DFT results

Compound; Symmetry; System; Theory; Remark; Result; expt.
ordered HfGe0.25Sn0.75; P-43m; -; PBEsol; -; formation energy 0.72 eV per atom; -
ordered Ta0.5Nb1.5Sn; Amm2; -; r2SCAN; -; "density 10.10 g/cm³; mean distance to the nearest neighbour 2.900 Å; lattice constant a 5.018 Å; lattice constant b 5.020 Å; lattice constant c 9.097 Å; mean distance from the Ta site to its 14 nearest neighbours 3.118 Å"; -
Se1 Si1 Zr3; Cmcm; +0.8% (001) biaxial strain; PBEsol; -; volume 20.3 Å³ per atom; -
Al1 Cl6 Ru1; R-3m; under uniaxial strain of -1% in the [0001] direction; r2SCAN+rVV10; not the ground state; "lattice constant a 11.93 Å; lattice constant c 5.851 Å; density 2.355 g/cm³; mean distance to the nearest neighbour 2.328 Å; shortest distance from Cl to its first shell of neighbours 2.324 Å; longest distance from Cl to its first shell of neighbours 2.357 Å"; -
Rh; Fm-3m; -; LDA; -; volume 13.3 Å³ per atom; volume 13.75 Å³/atom (diffraction)
TiZrSSe3; P3m1; on the lattice of TiPtSSe3; r2SCAN+rVV10; -; lowest optical phonon at the zone centre (negative if imaginary) 42.87 cm⁻¹; -
TaPd6Sn; P4/mmm; -; PBEsol; -; lowest optical phonon at the zone centre (negative if imaginary) 90.92 cm⁻¹; -
Al4 Ca1 Ga3; P4/mmm; -; PET-OMat-S (machine-learned potential); without LO-TO splitting; highest zone-center phonon 288 cm⁻¹; -
Sc6Sn2C; Fm-3m; -; MGGAC; -; density of states within about 0.2 eV of the Fermi level 1.068 states/eV per atom; -
N2 Zr3; R-3m; at the lattice parameters of Ti3N2; PET-OMat-S (machine-learned potential); -; lowest optical phonon at the zone centre (negative if imaginary) 154.3 cm⁻¹; -
Na1 Sc1 Se1 Te1; R3m; -; PBEsol; -; electron effective mass 0.59 electron masses; -
Li1 S1 Te1 Y1; P3m1; -; mBEEF; -; hole mass (harmonic mean over directions) 0.439 m_e; -